Formula & Symmetry & Case & Method & Remark & Result & measured \\
\hline
CsSiSe3 & P-1 & - & GGA-PBEsol & - & lowest optical-branch frequency at the BZ center (negative for an imaginary mode) 33.87 cm-1 & - \\
LaAs$_2$O$_4$I & P4/mmm & - & SCAN & - & atomic volume 16.5 Å3/atom & - \\
NiGe$_2$ & I4/mcm & - & GGA-PBEsol & - & e-ph resistivity at room temperature (I ∥ ab) 18.70 μΩ cm; phonon contribution to the c-axis resistivity at room temperature 23.38 μΩ cm; λ$_{ep}$ 0.560; electronic mean free path at room temperature 5.150 nm & - \\
AuCoP & F-43m & - & GGA-PBEsol & - & lowest optical-branch frequency at the BZ center (negative for an imaginary mode) 169.3 cm-1 & - \\
Mg3Zn4S5Se2 & R3m & - & SevenNet-0+D3(BJ) (machine-learned potential) & - & single-crystal elastic constant C44 18.33 GPa; ν$_H$ 0.344; isotropic aggregate V$_P$ 5.117 km/s; v$_t$ (polycrystal) 2.495 km/s; Θ$_D$ (elastic) 299.6 K & - \\
KHS & I4/m & - & r²SCAN & - & static dielectric constant 8.0 & - \\
ZrPdAg & I4mm & - & GGA-PBEsol & without LO-TO splitting & maximum zone-center phonon frequency (no LO-TO splitting) 201 cm-1 & - \\
SrYIn$_4$ & I-4m2 & - & HSE & - & computed VBM–CBM gap 0.00 eV & - \\
In$_4$AlP$_4$As & Imm2 & - & r²SCAN & - & formation enthalpy -0.44 eV per atom & - \\
NaLi3B2F10 & C2/m & -0.5% biaxial strain in the (001) plane & r²SCAN & - & lowest optical-branch frequency at the BZ center (negative for an imaginary mode) 45.71 cm-1 & - \\
PdCu$_4$Sb & F-43m & sheared by +3.38% between the [001] and [110] axes & HSE & - & mean density of states in a window of roughly ±0.2 eV centred on E$_F$ 0.347 states/eV per atom; strain-induced change in total energy 2.438 meV atom⁻¹; tangential stress 1.657 GPa & - \\
ZrNb$_2$C$_2$ & R-3m & using the TaNb$_2$C$_2$ cell parameters & BEEF-vdW & - & mean density of states in a window of roughly ±0.2 eV centred on E$_F$ 0.288 states/eV per atom & - \\
KTlI$_2$ & R3m & - & AM05 & - & computed VBM–CBM gap 2.87 eV & - \\
Mg3BN3 & P4/mmm & - & DFT-LDA & - & atomic volume 10.5 Å3/atom & Mg3BN3 (P63/mmc): volume = 12.46 Å³/atom (diffraction) \\
HfZrRuZn & I4/mmm & - & GGA-PBEsol & - & single-crystal elastic constant C44 67.49 GPa; ν$_H$ 0.319; isotropic aggregate V$_P$ 4.769 km/s; v$_t$ (polycrystal) 2.459 km/s; Θ$_D$ (elastic) 317.6 K & - \\
ordered Ta$_{0.5}$Nb$_{2.5}$In & I4/mmm & - & GGA-PBEsol & - & mean density of states in a window of roughly ±0.2 eV centred on E$_F$ 0.593 states/eV per atom; G$_{Hill}$ 65.83 GPa; modulus of elasticity (Hill average) 173.4 GPa; single-crystal elastic constant C11 271.6 GPa; single-crystal elastic constant C12 105.6 GPa; single-crystal elastic constant C13 119.6 GPa & - \\